Simulation summary

According to PET-OMat-S (machine-learned potential), YMn3V3Ge6 (P6mm) has a stiffness matrix element C44 of 93.10 GPa, a polycrystalline Poisson's ratio ν (Hill average) of 0.210, an aggregate compressional wave velocity VP of 6.099 km/s, a vt (polycrystal) of 3.696 km/s and a Debye temperature derived from elastic moduli of 492.7 K.
According to LDA, zincblende copper(I) chloride (#216) (started as zinc blende) has a computed E_gap of 0.5 eV. As measured, it has a band gap of 3.43 eV (zincblende, 4.2 K, direct).
At the r2SCAN level, ordered Zr0.25Ti0.75Si2 (#38) shows a D_calc of 4.275 g/cm³, a mean NN distance of 2.503 Å, an a of 7.177 Å, a lattice constant b of 3.575 Å, a c lattice constant of 13.91 Å and a ⟨d⟩ from the Zr site to its 10 NNs of 2.760 Å.
According to PBE+D3(BJ), ordered GaTe0.25Se0.25S0.5 (#156) (+1.6% biaxial strain in the (0001) plane) has a lattice strain perpendicular to the (0001) planes of -1.096 %.
At the PET-OMAD-S (machine-learned potential) level, ordered Ag3P0.5As0.5 (#123) shows a polycrystalline shear modulus in the Voigt-Reuss-Hill approximation of 29.22 GPa, a Young's modulus (Voigt–Reuss–Hill average) of 80.55 GPa, a stiffness matrix element C11 of 143.6 GPa, a stiffness matrix element C12 of 93.49 GPa, a stiffness matrix element C13 of 93.45 GPa and a stiffness matrix element C33 of 143.5 GPa.
According to PBEsol, gallium (#64) (-3.6% biaxial strain in the (001) plane, other dimensions held) has a mean NN distance of 2.424 Å, a smallest first-neighbour distance of gallium of 2.424 Å and a maximum first-shell Ga–neighbour separation r_max of 2.686 Å.
At the PBEsol level, ordered SrHf0.5Zr0.5O3 (#83) shows an electron effective mass of 0.50 mₑ.
According to PBE, B1 niobium carbide has a ΔEf of -0.6 eV atom⁻¹. When it is measured, the formation enthalpy is -141 kJ/mol, or -0.731 eV per atom.
According to MACE-MPA-0 (machine-learned potential), ordered Mg0.5Zn0.5O (#156) (P3m1 order with 50% unlike pairs) has a relative energy taking the P3m1 atomic ordering with 33% unlike-species pairs as zero of -2.574 meV/atom.
At the PBE+D3(BJ) level, germanium nitride (#220) shows a mean atomic volume of 12 Å^3/atom.
At the MACE-MPA-0 (machine-learned potential) level, Mo5B6 (#65) (-1.5% biaxial strain in the (001) plane) shows a mean atomic volume of 10 Å^3/atom.
At the MACE-MPA-0 (machine-learned potential) level, ordered Na0.5Li0.5TaO3 (#146) shows a bulk modulus B of 103 GPa.
According to PBE+D3(BJ), vanadium diselenide (#166) has a magnetic moment per atom of 0.1 μB/atom.
According to r2SCAN, ordered Cd0.75Zn0.25S (#215) has a mean atomic volume of 24 Å^3/atom.
At the PBEsol level, SnSi2O6 (#5) (-0.8% biaxial strain in the (001) plane) shows an electron effective mass of 0.56 mₑ.
At the PBE level, Co5Cu3 (P-6m2) shows a D_calc of 8.940 g/cm³, a mean NN distance of 2.478 Å, an a of 2.510 Å, a c lattice constant of 16.52 Å and a ⟨d⟩ from the Cu site to its 12 NNs of 2.545 Å.
According to LDA, ordered W0.75Mo0.25Se1.5Te0.5 (#25) (+1% uniaxial strain along [001]) (remark: doubtful: the k-points may have missed a band edge, or a crossing of bands) has an electron effective mass of 0.60 mₑ.
According to PBE+U, cupric oxide (#131) has a density of electronic states g(E) within roughly 0.2 eV on either side of the Fermi level of 0.501 states/eV per atom and a ⟨vF⟩ of 3.398 10⁵ m/s.
According to rVV10, B2NAs (#164) has a density of electronic states g(E) within roughly 0.2 eV on either side of the Fermi level of 0.100 states/eV per atom.
At the PBEsol level, tetragonal rutile vanadium dioxide (+2.4% uniaxial strain along [001], other dimensions held) shows a magnetic moment per atom of 0.3 μB/atom.
According to PBE+D3(BJ), Sn2LaKO6 (#123) (+1.5% uniaxial strain along [001]) has a computed E_gap of 1.2 eV.
At the LDA level, MoTiS4 (#10) shows a density of electronic states g(E) within roughly 0.2 eV on either side of the Fermi level of 0.526 states/eV per atom.
According to HSEsol, AgKBrI (#160) (at 1.5 GPa) has a computed E_gap of 3.2 eV.
According to WC, A-lanthanum oxide (-0.75% biaxial strain in the (10-10) plane) (remark: doubtful) has a directionally averaged hole effective mass (harmonic mean) of 1.441 mₑ.
According to r2SCAN+rVV10, a two-dimensional structure of VGe2As (+1% biaxial strain in its plane) has a density of electronic states g(E) within roughly 0.2 eV on either side of the Fermi level of 0.399 states/eV per atom.
At the optB88-vdW level, PbSi3C3Sn (#156) (remark: doubtful: it includes the strain energy of another functional's geometry) shows a ΔEf of 0.2 eV atom⁻¹.
According to MS2, CoMo2 (#225) (remark: not the ground state; doubtful) has a magnetic moment per atom of 0.5 μB/atom.
According to AM05, BiInAg4 (#187) (at 8 GPa) has a mean atomic volume of 19 Å^3/atom.
According to PBEsol, ReScSr2O6 (#225) (remark: doubtful) has a DOS spin polarization near EF of 20.57 % and a highest spin magnetic moment among all atomic sites of 0.413 Bohr magnetons.
According to AM05, ordered NiGe0.25Si0.75 (#6) (+3% biaxial strain in the (001) plane) has a density of electronic states g(E) within roughly 0.2 eV on either side of the Fermi level of 0.278 states/eV per atom.
According to PBEsol, ZnAg2C4N4S4 (#15) (+0.75% uniaxial strain along [100]) has a maximum first-shell C–neighbour separation r_max of 1.178 Å and an average strain perpendicular to the loading direction of -0.354 %.
At the EAM (force field) level, L12 Ni3Fe (#221) shows an aggregate compressional wave velocity VP of 5.394 km/s, a vt (polycrystal) of 2.838 km/s and a Debye temperature derived from elastic moduli of 423.6 K. Experiment gives Ni3Fe (phase not stated) a Debye temperature of 400 K (calorimetric, approximate value, specific heat).